Computed values

| Compound | Symmetry | Case | Functional | Volume per atom [Å^3/atom] | lab value |
|---|---|---|---|---|---|
| Cu5AuSn2 | #38 | +0.5% (010) biaxial strain | PBEsol | 14.8 | - |
| ordered Sn0.25Si0.25Ge0.5 | #160 | +1% (0001) biaxial strain | LDA | 24.2 | - |
| Cu2GaAlTe4 | I-4 | - | PET-MAD-S 1.6 (machine-learned potential) | 27.4 | - |
| Fe3Ni5 | #25 | +0.5% (001) biaxial strain | PET-OMat-S (machine-learned potential) | 11.2 | - |
| NbTi3Si2Ge2 | Pmm2 | - | PET-OMAD-S (machine-learned potential) | 15.3 | - |
| β-Cu2HgI4 | - | - | GFN1-xTB (tight binding) | 33.5 | volume 32.45 Å³/atom (diffraction) |
| MgZnSe2 | P63mc | +2.4% biaxial strain in the (0001) plane | PBE | 26.0 | - |
| Al4TeSe2S | #156 | - | MACE-MPA-0+D3(BJ) (machine-learned potential) | 25.0 | - |
| CoNiCuAl3 | #6 | -2.25% (010) biaxial strain | MACE-MPA-0 (machine-learned potential) | 12.0 | - |
| corundum-type Mg4Ta2O9 | #165 | +2.4% (11-20) biaxial strain | r2SCAN | 11.1 | unstrained Mg4Ta2O9 (P-3c1): volume 10.82 Å³/atom (diffraction) |
| ordered Ga0.75Al0.25As | #160 | +1% [1-100] uniaxial strain | PBEsol | 22.8 | - |
| Cu3Au-type TiPt3 | - | +1.2% (001) biaxial strain | AM05 | 14.9 | unstrained TiPt3 (Pm-3m): volume 14.80 Å³/atom (diffraction) |
| MgCdZn2O4 | Cm | - | SevenNet-l3i5 (machine-learned potential) | 13.4 | - |
| ordered Ga0.5Al1.5S3 | #8 | - | LDA | 18.1 | - |
| YSc6InN8 | C2/m | at 12 GPa | PBE | 11.4 | - |
| Ba2SnTiSe6 | #25 | - | PBE | 31.2 | - |
| In2Ga2P3F3 | #146 | - | LDA | 19.7 | - |
| Li2TaSbO6 | #146 | -1% (0001) biaxial strain | PET-OMAD-S (machine-learned potential) | 10.3 | - |
| TiC2 | P6/mmm | - | SCAN | 7.9 | - |
| Ba3GeO5 | I4/mcm | +1% biaxial strain in the (001) plane | rigid-ion Morse (force field) | 17.8 | - |
| MgGeO3 | #12 | -0.75% [100] uniaxial strain | PBE | 11.3 | unstrained MgGeO3 (C2/c): volume 10.88 Å³/atom (293 K, diffraction) |
| Sb3Ga2P4As | R3m | - | PBE | 29.3 | - |
| Na6Fe2O5 | #136 | - | PBE+U | 16.0 | - |
| AgPd2Sn | #216 | - | MACE-MPA-0 (machine-learned potential) | 17.4 | - |